First-principles data

* KGdPo2 (P63/mmc): DFT (r2SCAN) average electron effective mass 0.48 m₀
* intermetallic Ca2RhAgGa (Imm2), same cell size and shape as Ca2RhCuGa: HISS calculated energy band gap 0.00 eV
* silicon(IV) fluoride (I-43m), pressure: 8 GPa: r²SCAN+D3(BJ) volume per atom 11.3 A^3/atom [experiment: SiF4 (I-43m) at ambient pressure: volume = 15.83 Å³/atom (diffraction)]
* titanium niobium antimonide TiNb5Sb2 (P-4m2): hybrid DFT (HSE06) volume per atom 18.0 A^3/atom
* aluminum tungsten oxide Al2WO6 (P-31m): PET-OMat-S (machine-learned potential) elastic modulus C44 208.4 GPa, VRH Poisson's ratio 0.221, vL (polycrystal) 8.475 km/s, polycrystalline transverse sound velocity 5.072 km/s, Debye temperature derived from elastic moduli 784.4 K
* intermetallic FePt2Ni (P4/mmm), +1% equibiaxial strain in (001), other strain components zero: DFT-PBEsol magnetization M 1.18 Bohr magnetons per atom
* CuZnHgBS4 (I-4): DFT-PBEsol (remark: doubtful) static k value 13.2
* calcium lead iodide CaPb2I6 (C2/m): rVV10 calculated Eg^dir 2.430 eV
* intermetallic Y6AgAu3In2 (I4mm): DFT-PBEsol volume per atom 23.5 A^3/atom
* rubidium gallium fluoride Rb2GaF5 (P4/mmm): HISS volume per atom 19.0 A^3/atom
* MgGaAlSeSTe2 (P1): DFT (r2SCAN) volumetric mass density 4.086 g/cm^3, mean NN distance 2.426 Å, unit-cell parameter a 5.921 Å, b-axis lattice constant 5.995 Å, length of lattice vector c 6.850 Å, avg. distance from Se to its 3 NNs 2.481 Å
* Sr2ScBiO6 (R-3): DFT (r2SCAN) volume per atom 13.8 A^3/atom
* Cu2CoSiSe4 (I-42m): DFT (r2SCAN) largest local spin magnetic moment μ_spin 2.175 Bohr magnetons
* cesium indium iodide CsIn4I5 (I4/m): SevenNet-l3i5 (machine-learned potential) (remark: without LO-TO splitting) highest phonon wavenumber at q = 0 (without LO–TO splitting) 100 cm⁻¹
* hafnium zirconium nitride HfZr2N3 (P-6m2), same cell size and shape as HfNb2N3: HSE12s density of states within about 0.4 eV of the Fermi energy 0.249 states/eV per atom
* MgCd3Zn2O6 (P3m1): PET-MAD-S 1.6 (machine-learned potential) Voigt–Reuss–Hill shear modulus 24.13 GPa, E_VRH 67.69 GPa, elastic modulus C11 145.2 GPa, elastic modulus C12 92.57 GPa, elastic modulus C13 98.29 GPa, elastic modulus C33 186.1 GPa
* intermetallic ScNi4Al (Cmmm): vdW-DF3-opt1 volume per atom 12.9 A^3/atom
* L12 trititanium aluminide: DFT-PBEsol formation enthalpy -0.27 eV atom⁻¹ [experiment: Ti3Al (P63/mmc): formation enthalpy = -100 kJ/mol]
* intermetallic Nb3Mo3NiAl (Pmm2): DFT-PBEsol volumetric mass density 8.779 g/cm^3, mean NN distance 2.541 Å, unit-cell parameter a 4.950 Å, b-axis lattice constant 4.995 Å, length of lattice vector c 4.989 Å, Ni-site bond length averaged over the 12 nearest neighbours 2.779 Å
* Cs3H2F (Immm), under biaxial strain of -0.75% in the (001) plane: SevenNet-l3i5 (machine-learned potential) volume per atom 32.7 A^3/atom
* calcium aluminum arsenide CaAl2As2 (R-3m): DFT-PBEsol formation enthalpy -0.66 eV atom⁻¹
* intermetallic SrAuZn2Ga (I4mm): DFT-PBEsol formation enthalpy -0.44 eV atom⁻¹
* magnesium tin mercury telluride MgSn2HgTe4 (P2/m): PET-OMat-S (machine-learned potential) volume per atom 30.4 A^3/atom
* Sc6AgAuIn4 (I4/mmm): PET-MAD-S 1.6 (machine-learned potential) formation enthalpy -0.54 eV atom⁻¹
* TiTaCr4 (F-43m): MACE-MPA-0 (machine-learned potential) volume per atom 13.7 A^3/atom
* SiBiTe3 (P-31m): TASK average electron effective mass 0.34 m₀
* Ba2CaSeO6 (Fm-3m): DFT-PBEsol calculated energy band gap 2.36 eV
* intermetallic PdRh2 (P-3m1): DFT (r2SCAN) ab-plane electron-phonon resistivity at 300 K 8.902 μΩ·cm, ρc (phonon-limited, 300 K) 10.82 μΩ·cm, λ 0.441, electronic MFP λe (T = 300 K) 5.338 nm
* L10-ordered IrMn: DFT (LDA) density of states within about 0.4 eV of the Fermi energy 1.085 states/eV per atom, largest local spin magnetic moment μ_spin 2.225 Bohr magnetons
* intermetallic Hf3Rh (Fm-3m), same cell size and shape as Nb3Rh: DFT-PBEsol minimum optical phonon frequency ω_min at the Γ point (imaginary modes negative) 146.8 cm⁻¹, λ 0.742, electronic MFP λe (T = 300 K) 3.246 nm
* YTaGe (P4/nmm): DFT (LDA) (remark: doubtful: the average over energy may be far from the value at the Fermi level itself, and can even change the other way) density of states within about 0.2 eV of the Fermi energy 1.000 states/eV per atom
* Cs2KZrOH5 (I4mm), +0.5% strain applied along the [100] axis: DFT (r2SCAN) static k value 9.8